Calculated properties

hybrid DFT (HSE06) gives a neutral I vacancy in Cu2HgI4 (space group P-42m) (28-atom cell) a calculated max. energy gap near E_F of 1.591 eV and a calculated E_gap (HOMO-LUMO) of 0.000 eV. As measured, Cu2HgI4 (I-42m) has a band gap of 1.96 eV (film, optical measurement).

hybrid DFT (HSE06) gives a chlorine dopant on a tellurium site (ClTe) (site 3 of 6) in MgCd2Zn3Te6 (magnesium cadmium zinc telluride) (space group Pmm2) (substituted fraction x = 1/12) (remark: doubtful: this method may have relaxed the cell to another structure than the given one) a calculated max. energy gap near E_F of 0.667 eV.

hybrid DFT (HSE06) gives In3TiGa5Sb9 (indium titanium gallium antimonide) (space group Cc) (distant pair) a calculated max. energy gap near E_F of 1.069 eV, a calculated E_gap (HOMO-LUMO) of 1.069 eV, a total magnetic moment per cell of 2 Bohr magnetons, a largest on-site spin moment of 0.979 Bohr magnetons and an energy change ΔE on forming the pair from isolated defects of 0.003 eV.

hybrid DFT (HSE06) gives a boron dopant on a beryllium site (BBe) in BeZn3Te4 (beryllium zinc telluride) (space group P3m1) (substituted fraction x = 1/4) a calculated max. energy gap near E_F of 0.679 eV and a calculated E_gap (HOMO-LUMO) of 0.000 eV.

hybrid DFT (HSE06) gives a hydrogen dopant on an oxygen site (H_O) (site 2 of 2) in YBiV2O8 (yttrium bismuth vanadium oxide) (space group I-4m2) (4.17% H-doped) a calculated max. energy gap near E_F of 2.717 eV, a calculated E_gap (HOMO-LUMO) of 2.717 eV and a total magnetic moment per cell of 1 Bohr magnetons. Measurements on undoped Bi0.5Y0.5VO4 (alloy, I41/amd) find a band gap of 2.7 eV (diffuse reflectance onset).

GW (G0W0@r²SCAN) predicts that N substituting for P in KGaPH (space group P3m1) (1 in 9) has a calculated max. energy gap near E_F of 2.526 eV and a calculated E_gap (HOMO-LUMO) of 2.526 eV.

hybrid DFT (HSE06) gives CaMoO4 (space group I41/amd) a calculated max. energy gap near E_F of 5.282 eV and a calculated E_gap (HOMO-LUMO) of 5.282 eV. Experiment gives CaMoO4 (I41/a) a band gap of 4.76 eV (single crystal, optical absorption edge).

PBE0 predicts that Pt3Pd3S11Cl (space group C2/m) (dopant pair: middle) has a calculated max. energy gap near E_F of 0.915 eV and a calculated E_gap (HOMO-LUMO) of 0.000 eV.

DFT (LDA) gives InAl3As3Sb (space group P1) a calculated max. energy gap near E_F of 0.601 eV and a calculated E_gap (HOMO-LUMO) of 0.601 eV.

r²SCAN+rVV10 gives a carbon dopant on a nitrogen site (CN) (site 8 of 8) in ordered In0.5Ga0.5N (space group Cm) (substituted fraction x = 1/16) a calculated max. energy gap near E_F of 0.718 eV and a calculated E_gap (HOMO-LUMO) of 0.000 eV. Experimentally, In0.5Ga0.5N (alloy, wurtzite, P63mc) has a band gap of 1.75 eV (film, 295 K, optical absorption).

DD-r²SCANH gives an arsenic dopant on a phosphorus site (AsP) in PH4I (space group P4/nmm) (substituted fraction x = 1/8) a calculated max. energy gap near E_F of 5.773 eV and a calculated E_gap (HOMO-LUMO) of 5.773 eV.

hybrid DFT (HSE06) predicts that a chlorine dopant on a selenium site (ClSe) (site 2 of 5) in ordered Cd0.5Zn0.5S0.375Se0.625 (space group P3m1) (substituted fraction x = 1/15) has a calculated max. energy gap near E_F of 1.254 eV and a calculated E_gap (HOMO-LUMO) of 0.000 eV.

DD-r²SCANH gives CdSiP2 (space group I-42d) a calculated max. energy gap near E_F of 2.086 eV and a calculated E_gap (HOMO-LUMO) of 2.086 eV. Experiment gives it a band gap of 2.2 eV.

DFT (LDA) predicts that a neutral chromium antisite on the indium site (CrIn) in a sheet of InCrS3 (indium chromium sulfide) (periodic cell with 20 atoms) has a calculated max. energy gap near E_F of 0.463 eV and a calculated E_gap (HOMO-LUMO) of 0.463 eV.

DD-r²SCANH gives Hg substituting for Cu in CaCu2O4 (space group Pmna) (1 in 8) a calculated max. energy gap near E_F of 1.791 eV, a calculated E_gap (HOMO-LUMO) of 1.791 eV, a total magnetic moment per cell of 1 Bohr magnetons and a largest on-site spin moment of 0.232 Bohr magnetons.

HISS gives a phosphorus dopant on a nitrogen site (PN) in ordered In0.25Ga0.25Al0.5N (space group P-42c) (substituted fraction x = 1/16) a calculated max. energy gap near E_F of 2.708 eV and a calculated E_gap (HOMO-LUMO) of 2.708 eV.

MVS gives a selenium dopant on an oxygen site (SeO) in delafossite CuAlO2 (space group R-3m) (substituted fraction x = 1/14) a calculated max. energy gap near E_F of 1.633 eV and a calculated E_gap (HOMO-LUMO) of 1.633 eV.

hybrid DFT (HSE06) gives a neutral selenium self-interstitial (Se_i) in Ba3SSe2 (space group C2/c) (periodic cell with 36 atoms) a calculated max. energy gap near E_F of 2.820 eV and a calculated E_gap (HOMO-LUMO) of 2.820 eV.

hybrid DFT (HSE06) gives CsPH (space group P1) a calculated max. energy gap near E_F of 2.732 eV and a calculated E_gap (HOMO-LUMO) of 2.732 eV.

DFT-PBEsol gives a neutral S-on-Se antisite in Y2SSeH2 (space group P-3m1) (54-atom cell) a calculated max. energy gap near E_F of 1.805 eV and a calculated E_gap (HOMO-LUMO) of 1.805 eV.

hybrid DFT (HSE06) predicts that La3MnAlS7 (lanthanum manganese aluminum sulfide) (space group P63) (remark: not the ground state) has a calculated max. energy gap near E_F of 2.671 eV, a calculated E_gap (HOMO-LUMO) of 2.671 eV and a largest on-site spin moment of 4.500 Bohr magnetons.

hybrid DFT (HSE06) gives AlPS3Se (space group P1) a calculated max. energy gap near E_F of 3.122 eV and a calculated E_gap (HOMO-LUMO) of 3.122 eV.

r²SCAN+D3(BJ)-ATM predicts that Cs2TiP2 (cesium titanium phosphide) (space group Ibam) has a calculated max. energy gap near E_F of 0.633 eV and a calculated E_gap (HOMO-LUMO) of 0.633 eV.

CAM-B3LYP gives an arsenic dopant on a bismuth site (AsBi) in intermetallic RbNa2Bi (space group Pmmn) (25% As-doped) a calculated max. energy gap near E_F of 2.461 eV and a calculated E_gap (HOMO-LUMO) of 2.461 eV.